GGA-PBEsol predicts that GaAl2Sb3 (Imm2) has a V/N of 29 Å^3/atom.
GFN1-xTB (tight binding) predicts that HfZr3Se8 (C222) has a V/N of 26 Å^3/atom.
GGA-PBE gives IrRhPt2O8 (Immm, No. 71) a V/N of 11 Å^3/atom.
In the lab, MgSiO3 (Pnma) shows a volume of 8.12 Å³/atom (diffraction). PET-MAD-S 1.6 (machine-learned potential) predicts that orthorhombic MgSiO3 perovskite has a V/N of 8 Å^3/atom.
GGA-PBEsol gives HfTiGe2O8 (P-1, No. 2) a V/N of 10 Å^3/atom.
SevenNet-0 (machine-learned potential) gives chalcopyrite CdSiAs2 (I-42d) a V/N of 25 Å^3/atom.
PET-MAD-S 1.6 (machine-learned potential) gives YScGaAl3N6 (C2) a V/N of 10 Å^3/atom.
LDA predicts that SnSiO4 (P21, No. 4) has a V/N of 13 Å^3/atom.
GGA-PBE predicts that HfZr (R-3m, No. 166) has a V/N of 23 Å^3/atom.
r2SCAN+D3(BJ) predicts that TaVS5 (Pmm2) has a V/N of 24 Å^3/atom.
GGA-PBE gives EuAl4 (I4/mmm, No. 139) a V/N of 21 Å^3/atom.
PET-OMat-S (machine-learned potential) gives Pt2Ni2Ga3Al3 (Pm, No. 6) a V/N of 15 Å^3/atom.
In experiments on Lu2Si2O7 (C2/m), the volume is 12.51 Å³/atom (293 K, diffraction). MACE-MPA-0 (machine-learned potential) predicts that Lu2Si2O7 (C2/m) has a V/N of 13 Å^3/atom.
Stillinger-Weber (force field) predicts that Cd2HgSTe2 (Imm2) has a V/N of 31 Å^3/atom.
Experiment gives InP (F-43m) a volume of 25.27 Å³/atom (diffraction). GFN1-xTB (tight binding) predicts that zinc-blende InP has a V/N of 27 Å^3/atom.
GGA-PBEsol gives HfVB2 (Pmn21, No. 31) a V/N of 11 Å^3/atom.